Computed values

Formula	Space group	System	Functional	Remark	Bulk modulus [GPa]	expt.
Zr3Ga	#221	-	r2SCAN	-	105	-
Sc2PtGa	#123	-	MACE-MPA-0 (machine-learned potential)	-	93	-
Cr2S3Se	#156	-	PET-OMat-S+D3(BJ) (machine-learned potential)	-	56	-
Mo3Ga2	#127	-	PBEsol	-	220	-
InGaAl5As7	#160	-	HSE06	-	72	-
Ir5GaAl4	#123	-	HSE06	-	256	-
URuIn5	#123	-	MACE-MPA-0 (machine-learned potential)	not the ground state	84	-
Au3Pd7	C2/m	-	PBEsol	-	195	-
Fe6Co2PtNi	#99	-	MACE-MPA-0 (machine-learned potential)	-	196	-
SrCoCuGe2	I-4m2	-	MACE-MPA-0 (machine-learned potential)	-	64	-
Rb2PdF3Cl	#38	in the unit cell of K2PdF3Cl	PBEsol	-	36	-
Mo3GaC2	#194	-	r2SCAN	-	233	-
Mg2CdZn2S5	#119	-	WC	-	71	-
Ba2TaTiO6	#123	-	PBEsol	-	183	-
Zr3PdNiCuAl3	#174	-	MACE-MPA-0 (machine-learned potential)	-	122	-
MnCu3Zn4	P4/mmm	-	MACE-MPA-0 (machine-learned potential)	-	104	-
Fe3Cu	#123	in the unit cell of Fe3Ir	BEEF-vdW	-	101	-
Ti2Se3Te	#160	-	r2SCAN+rVV10	-	36	-
Li2CsICl2	#121	-	PBEsol	-	15	-
fluorite-type LaH2	#225	-	r2SCAN	-	64	bulk modulus = 66.7 GPa (at room temperature, by high-pressure x-ray diffraction)
Nb5W2	R-3m	on the lattice of V5W2	PET-MAD-S 1.6 (machine-learned potential)	-	403	-
Fe5Al2	#166	-	SevenNet-0 (machine-learned potential)	-	141	-
TaPt2	#71	-	PET-OMat-S (machine-learned potential)	-	246	-
Ti5Mn3	#123	-	PET-OMat-S (machine-learned potential)	-	136	-
Ta5Al2C3	R-3m	-	SevenNet-l3i5 (machine-learned potential)	-	194	-
Sc6CuAuAl4	I4/mmm	-	PBEsol	-	89	-
In2B2Al3P7	#160	-	GFN1-xTB (tight binding)	-	85	-
Ti5B6	#65	-	MACE-MPA-0 (machine-learned potential)	-	226	-
La2Au6Si	#164	-	PET-MAD-S 1.6 (machine-learned potential)	-	96	-
Ta3Co3Cu4	#156	-	EAM (force field)	-	144	-
NbVN	#129	-	HSE06	-	296	-
TiV2Mo	Immm	-	MACE-MPA-0 (machine-learned potential)	-	164	-